Task: estimate the r2SCAN result for C49-Si2Ti.
Answer: formation energy from the elements -0.55 eV/atom
In experiments on Si2Ti (Fddd), the formation enthalpy is -160 kJ/mol (mass spectrometry).

Task: estimate the LDA result for S3Se4Ta2TeW2 [P3m1] (remark: doubtful: it includes the strain energy of another functional's geometry).
Answer: formation energy from the elements -0.72 eV/atom

Task: estimate the PET-OMAD-S (machine-learned potential) result for Ge2SiSn5 [R3m].
Answer: formation energy from the elements 0.07 eV/atom

Task: estimate the PET-OMat-S (machine-learned potential) result for BiGe2SbTe5 [Cm].
Answer: formation energy from the elements -0.10 eV/atom

Task: estimate the PBE result for AsPRu2 [Pmc21].
Answer: formation energy from the elements -0.39 eV/atom

Q: What does PET-MAD-S 1.6 (machine-learned potential) give for AgBr5ClInRb2 [I4mm]?
A: The formation energy from the elements is -1.47 eV/atom.

Task: estimate the PET-MAD-S 1.6 (machine-learned potential) result for Ge2PdPt3Si2 [Pm].
Answer: formation energy from the elements -0.54 eV/atom

Q: What does PBE give for K3Nb2O9Ta [Amm2]?
A: The formation energy from the elements is -2.58 eV/atom.

Task: estimate the r2SCAN result for GeO4Ti [P-421m].
Answer: formation energy from the elements -2.57 eV/atom

Q: What does PET-OMat-S (machine-learned potential) give for NiPt [R-3m]?
A: The formation energy from the elements is -0.07 eV/atom.
As measured, NiPt (P4/mmm) has a formation enthalpy of -19 kJ/mol, or -0.096 eV/atom (298 K, calorimetry).

Task: estimate the PBEsol result for zinc-blende SeZn.
Answer: formation energy from the elements -0.67 eV/atom
Experiment gives it a formation enthalpy of -159.1 kJ/mol (298 K).

Q: What does SevenNet-0 (machine-learned potential) give for La2Pd4As3P [Amm2]?
A: The formation energy from the elements is -0.95 eV/atom.

Q: What does PBE+D3(BJ) give for SbP [Aem2]?
A: The formation energy from the elements is 0.21 eV/atom.

Q: What does PBEsol give for Cd2S3Se2Zn3 [R3m] (remark: doubtful: it includes the strain energy of another functional's geometry)?
A: The formation energy from the elements is -0.65 eV/atom.

Q: What does r2SCAN+rVV10 give for AsCl2PSn2 [Pm]?
A: The formation energy from the elements is -0.50 eV/atom.

Task: estimate the LDA result for a sheet of 2H-Te2W (number of layers: 1) (remark: doubtful: it includes the strain energy of another functional's geometry).
Answer: formation energy from the elements 0.02 eV/atom